Simulation summary

| Crystal | Space group | Functional | Result | experiment |
|---|---|---|---|---|
| β-MnO2 | P42/mnm | DFT (HSE06) | HSE06 generalized Kohn–Sham gap underlying the G₀W₀ calculation 1.78 eV | - |
| PrAuPb | P6_3/mmc | the free ion's multiplets | effective magnetic moment of the free f ion at 300 K 3.6 μB | - |
| MgNiSb | R-3m | r²SCAN+rVV10 | calculated VBM–CBM gap 0.00 eV | - |
| BaInSn | P-6m2 | r2SCAN meta-GGA | formation enthalpy -0.69 eV/atom | - |
| Na2GeIrO6 | R3 | r2SCAN meta-GGA | maximum local magnetic moment 1.07 μB; μ_0M_s 0.00 T; E(lowest non-FM order) − E(FM) -51 meV per magnetic atom | - |
| BaPtO3 | C2/m | r2SCAN meta-GGA | volume 15.4 Å³ per atom | - |
| pyrite-type PdSe2 | - | r2SCAN meta-GGA | volume 20.2 Å³ per atom | PdSe2 (Pbca): volume 21.20 Å³/atom (diffraction) |
| VCl2 | Pnn2 | r²SCAN+U+rVV10 | maximum local magnetic moment 2.50 μB; μ_0M_s 0.00 T; E(lowest non-FM order) − E(FM) -100 meV per magnetic atom | - |